First-principles data

With r²SCAN+rVV10, we obtain for Pb₄SnTe₅ (I4/mmm) a volume of 34 Å³/atom.
Calculations on CaPt₂Zn₄ (P4₂/mnm) with DFT (PBEsol) yield a bulk modulus of 106 GPa.
With DFT (r2SCAN), we obtain for trirutile zinc antimonate a volume of 11 Å³/atom. In experiments on it, the volume is 11.19 Å³/atom (diffraction).
Calculations on calcium molybdenum oxide (P4/nbm) with hybrid DFT (HSE06) yield a calculated band gap of 4.4 eV. Experiment gives CaMoO4 (I41/a) a band gap of 4.76 eV (single crystal, optical absorption edge).
Calculations on an O interstitial defect (Oᵢ) in ScPdPt₆ (P4/mmm) with DFT (r2SCAN) yield a binding energy of one added O atom of -0.49 eV, a volume that one added O atom takes up of 10.3 Å³ and a change of the cell's net moment with one O atom added of 0.00 μB.
With DFT (r2SCAN), we obtain for a (101̄0) slab of Zr₅Pb₃Si (P6₃/mcm) an adsorption energy of whole H2 in r2SCAN of -0.31 eV.
With r²SCAN+rVV10, we obtain for the (10-11) surface of HfBe2 (P6/mmm) a surface energy of 2.3 J/m2.
With DFT (r2SCAN), we obtain for a C interstitial defect (Cᵢ) in Pt₃Ge₄ (R3̄m) a volume that one added C atom takes up of 13.9 Å³ and a change of the cell's net moment with one C atom added of 0.00 μB.